DFT results

## CdSnO3 (space group R32), on the lattice of ZnSnO3
DFT-PBEsol results
electron effective mass m*: 0.21 m0

## ClF3PdTl2 (space group Amm2, no. 38)
SevenNet-0 (machine-learned potential) results
ΔEf: -1.37 eV atom⁻¹

## bcc Nb, -1% uniaxial deformation along [001]
DFT-PBEsol results
atomic volume: 17.5 Å³/atom
observed: unstrained Nb (Im-3m): volume = 17.98 Å³/atom (diffraction)

## Au4K4SiSn (space group C2, no. 5)
DFT-r2SCAN results
volumetric mass density: 6.457 g/cm3
mean nearest-neighbour (NN) spacing: 2.842 Å
length of lattice vector a: 10.67 Å
lattice constant b: 6.759 Å
c: 7.897 Å
β (conventional cell): 99.98 deg

## BaCu2Pt3 (space group P6/mmm, no. 191), -2.4% uniaxial deformation along [0001]
DFT-r2SCAN results
strain averaged over the two transverse directions: 0.814 %

## Hf3Rh6ScY2 (space group I4mm, no. 107)
DFT-r2SCAN results
DOS within ~0.4 eV of EF: 0.635 states/eV per atom

## CrMo2N4Nb (space group P3m1, no. 156)
SCAN results
optical reflectance for 589 nm light: 56.61 %
n at 589 nm: 2.595
589 nm extinction coefficient: 3.316
n at 193 nm: 2.104
193 nm extinction coefficient: 1.643

## Cs2FNbO3 (space group I4mm, no. 107)
vdW-DF2 results
atomic volume: 19.7 Å³/atom